Crystal & Symmetry & System & Theory & Remark & Calculated least direct gap [eV] & experiment \\
\hline
defect chalcopyrite ZnGa2Se4 & I-4 & - & GGA-PBEsol & - & 1.45 & band gap = 2.2 eV (defect chalcopyrite, 298 K, approximate) \\
NaLuS2 & R-3m & on the r2SCAN structure & mBJ & - & 4.28 & - \\
hexagonal gallium nitride & - & on the r2SCAN structure & CAM-B3LYP & - & 6.23 & band gap = 3.36 eV (hexagonal, 300 K) \\
Zn₂MoO₄(SeO₃) & No. 4 & - & HSE & - & 5.38 & - \\
CaZnOS & P63mc & on the r2SCAN structure & G0W0@r²SCAN & - & 4.56 & band gap = 4.27 eV (powder, diffuse reflectance) \\
diamond cubic Si & Fd-3m & - & LDA & - & 2.53 & smallest direct gap = 3.38 eV (298 K, approximate, transition at zone centre, electromodulation reflectance) \\
wulfenite (lead molybdate) & - & - & revPBE+D3 & D3 may have made this false & 2.88 & - \\
wurtzite cadmium selenide & No. 186 & - & B3LYP & - & 1.57 & band gap = 1.7 eV (hexagonal) \\